Crystal  Space group  Case  Functional  Result  expt.
triclinic C$_6$H$_7$FO$_3$  P1, No. 1  at a pressure of 2 GPa  HSE06+D3  mean electron mass 2.06 m_e  -
NiBi2O6  P42/mnm  spins alternating (001) planes  BEEF-vdW  net moment 0.00 μB/atom  -
CsCl-type PbTe  -  -  GFN1-xTB (tight binding)  volume 25.5 Å³/atom  PbTe (Fm-3m): volume = 29.18 Å³/atom (diffraction)
orthorhombic Zr$_3$Pt$_4$Ge$_4$  Immm, No. 71  fixed Zr$_3$Ni$_4$Ge$_4$ cell  DFT-r2SCAN  mean distance to the nearest neighbour 2.472 Å; mean distance from the Pt site to its 10 nearest neighbours 2.661 Å  -
trigonal In$_2$Ga$_3$Al$_3$As$_8$  P3m1, No. 156  P3m1 site ordering, fraction of unlike pairs = 0%  HSE12s  theoretical smallest direct gap 1.138 eV  -
CrB-type YGe  -  -  DFT-PBEsol  bulk modulus 87 GPa  -
rhombohedral Ba$_3$Y$_4$O$_9$  R3, No. 146  -2% (10-10) biaxial strain  DFT-HSE06  theoretical band gap 5.00 eV  unstrained Ba3Y4O9 (R3): band gap = 5.59 eV (powder, diffuse reflectance)
tetragonal TiNbPd$_8$  P4/m, No. 83  -  MACE-MPA-0 (machine-learned potential)  elastic constant C44 94.53 GPa; Poisson's ratio (Hill average) 0.338; longitudinal speed of sound in a polycrystal 4.865 km/s; transverse speed of sound in a polycrystal 2.407 km/s; elastic Debye temperature 322.4 K  -